Q: What does PW91 give for B2 CoAl (space group Pm-3m, cubic) (uniaxial strain ∥ [001]: +2.25%, transverse dimensions constant)?
A: The calculated VBM–CBM gap is 0.00 eV.
When unstrained CoAl (Pm-3m) is measured, the band gap is 0 eV (metallic, no gap).

Q: What does DFT-LDA give for ordered RuGe0.5Si0.5 (space group Pmn2_1, orthorhombic) (-0.5% (001) biaxial strain)?
A: The calculated VBM–CBM gap is 0.00 eV.
As measured, unstrained RuGe0.5Si0.5 (alloy, P213) has a band gap of 0.2 eV (electrical transport).

Q: What does GGA-PBE give for CdHfSb2 (space group R3m, rhombohedral) (external pressure of 1 GPa)?
A: The calculated VBM–CBM gap is 0.45 eV.

Q: What does r²SCAN give for ordered Zn0.5Cd0.5CuF4 (space group Cmme, orthorhombic)?
A: The calculated VBM–CBM gap is 1.87 eV.

Q: What does GW (G0W0@LDA) give for Cu4OS (space group P-43m, cubic) (uniaxial strain ∥ [111]: +1%)?
A: The calculated VBM–CBM gap is 1.73 eV.

Q: What does vdW-DF-cx give for PdPtCo2O4 (space group C2/m, monoclinic) (-1% (010) biaxial strain)?
A: The calculated VBM–CBM gap is 0.00 eV.

Q: What does GGA-PBEsol give for zincblende GaN (space group F-43m, cubic) (+2.4% biaxial strain in (001), no Poisson relaxation)?
A: The calculated VBM–CBM gap is 1.35 eV.
In experiments on unstrained GaN (zincblende, F-43m), the band gap is 3.28 eV.

Task: estimate the GGA-PBE result for Hf3ZrO8 (space group P-42m).
Answer: calculated VBM–CBM gap 4.50 eV

Task: estimate the HSEsol result for Pb3Cd3S2Se4 (space group P4mm) (+1.6% biaxial strain in the (110) plane).
Answer: calculated VBM–CBM gap 0.29 eV

Q: What does PBE+D3(BJ) give for tetragonal K2SnCl6?
A: The calculated VBM–CBM gap is 2.69 eV.

Q: What does PW91 give for Sn5Ge7 (space group P3, trigonal) (+3.6% shear deformation between [0001] and [11-20])?
A: The calculated VBM–CBM gap is 0.00 eV.

Task: estimate the GGA-PBEsol result for RuCo2NiSi8 (space group Pmmm, orthorhombic) (+1.5% (001) biaxial strain).
Answer: calculated VBM–CBM gap 0.00 eV